Calculated properties

Rb3CrO8 (rubidium chromium oxide) (No. 121) was studied in SevenNet-0+D3(BJ) (machine-learned potential), where its bulk elastic modulus equals 29 GPa. BaSnO3 (barium tin oxide) (No. 148) was studied in MACE-MPA-0 (machine-learned potential), where its bulk elastic modulus equals 84 GPa. When BaSnO3 (cubic perovskite, Pm-3m) is measured, the bulk modulus is 176 GPa (powder, 300 K, high-pressure synchrotron x-ray diffraction). Within PBEsol, Li2CaMgF6 (R3) is found to have a bulk elastic modulus of 56 GPa. Pd4Ag2ZnGa intermetallic (No. 123) was studied in PBEsol, where its bulk elastic modulus equals 160 GPa. Within MACE-MPA-0 (machine-learned potential), SnCu3O4 (tin copper oxide) (No. 7) (remark: doubtful: it relaxed to a cell whose proportions differ from the given one's by over 8%) is found to have a bulk elastic modulus of 67 GPa. Within PET-OMat-S (machine-learned potential), Ba6MgAg intermetallic (No. 139) is found to have a bulk elastic modulus of 10 GPa. Within PET-OMat-S (machine-learned potential), Fe3Co4Si (iron cobalt silicide) (No. 139) is found to have a bulk elastic modulus of 180 GPa. Ti6AlGa2N3 (titanium aluminum gallium nitride) (No. 12) was studied in PBEsol, where its bulk elastic modulus equals 165 GPa. Within r²SCAN, orthorhombic perovskite CaTiO3 is found to have a bulk elastic modulus of 191 GPa. Experiment gives it a bulk modulus of 181 GPa (orthorhombic perovskite, 300 K, high-pressure XRD equation of state). Within PET-OMat-S (machine-learned potential), Ge2Se5 (No. 12) is found to have a bulk elastic modulus of 15 GPa. Within HISS, Ta3Fe intermetallic (No. 223) is found to have a bulk elastic modulus of 247 GPa. Within vdW-DF-cx, HgAlSbSe (R3m) is found to have a bulk elastic modulus of 52 GPa. MgHg3TeSe3 (No. 8) was studied in PET-OMAD-S (machine-learned potential), where its bulk elastic modulus equals 44 GPa. CsCl-type CdLa (Pm-3m) was studied in PET-MAD-S 1.6 (machine-learned potential), where its bulk elastic modulus equals 47 GPa. V3Ta5 intermetallic (No. 123) was studied in PET-OMat-S (machine-learned potential), where its bulk elastic modulus equals 176 GPa. Within PBEsol, Cd3Hg2Se5 (cadmium mercury selenide) (No. 44) is found to have a bulk elastic modulus of 52 GPa.